{"formula": "ordered Zr0.75Ti0.25S2", "case": "two-dimensional (2D) nanosheet, on the lattice of HfZr3S8", "xc": "r²SCAN", "electron effective mass [m_e]": 0.64}
{"formula": "Mn2CoNi5", "sg": "Pmmm", "xc": "MEAM (force field)", "bulk modulus [GPa]": 179}
{"formula": "Cu3Sn", "sg": "Pmmn", "xc": "LDA", "volume [Å³/atom]": 13.5, "expt.": "volume 14.05 Å³/atom (diffraction)"}
{"formula": "ordered AlP0.5As0.5", "sg": "R3m", "case": "+2.4% biaxial strain in the (0001) plane", "xc": "GW (G0W0 from PBE)", "computed smallest direct gap [eV]": 2.496}
{"formula": "ordered PbGe0.5Si2.5", "sg": "Cm", "case": "-2% uniaxial strain along [010]", "xc": "PET-OMAD-S (machine-learned potential)", "energy relative to the unstrained cell [meV/atom]": 2.250, "uniaxial stress, positive in tension [GPa]": -1.535}
{"formula": "HfTiC", "sg": "R3m", "case": "+0.5% biaxial strain in the (0001) plane", "xc": "MACE-MPA-0 (machine-learned potential)", "volume [Å³/atom]": 14.8}
{"formula": "Hf3NbO8", "sg": "Amm2", "case": "+0.75% biaxial strain in the (001) plane", "xc": "PBE", "energy relative to the unstrained cell [meV/atom]": 2.123, "mean in-plane stress, positive in tension [GPa]": 4.053}
{"formula": "wurtzite cuprous chloride", "xc": "B3PW91", "computed band gap [eV]": 2.10, "expt.": "CuCl (F-43m): band gap 3.4 eV (4 K)"}
{"formula": "ordered Sn0.25Ge0.5Si0.25O2", "sg": "Imm2", "case": "at 8 GPa", "xc": "PBEsol", "electron effective mass [m_e]": 0.28}
{"formula": "LiIn5Te8", "sg": "C2", "xc": "PBEsol", "remark": "doubtful", "mean distance from the Li site to its 4 nearest neighbours [Å]": 2.728}
{"formula": "Ag2CoSn", "sg": "Pm", "xc": "PBE", "magnetic moment [μB/atom]": 0.39}
{"formula": "Zr6CN5", "sg": "C2/m", "xc": "PBEsol", "computed band gap [eV]": 0.00}
{"formula": "CuIn3", "sg": "R-3m", "xc": "PBE", "volume [Å³/atom]": 23.4}
{"formula": "Au3TaS2Te2", "sg": "Cmm2", "case": "-0.8% biaxial strain in the (010) plane", "xc": "HSE06@PBE", "computed smallest direct gap [eV]": 1.956}
{"formula": "MoVS4", "sg": "P-6m2", "xc": "LDA (VWN)", "density of states within about 0.2 eV of the Fermi level [states/eV per atom]": 0.511, "largest spin moment on one atom [μB]": 0.000}
{"formula": "chalcopyrite CuGaSe2", "sg": "I-42d", "case": "at 6 GPa", "xc": "HSE06", "computed band gap [eV]": 1.63, "expt.": "CuGaSe2 (chalcopyrite, I-42d) at ambient pressure: band gap 1.68 eV"}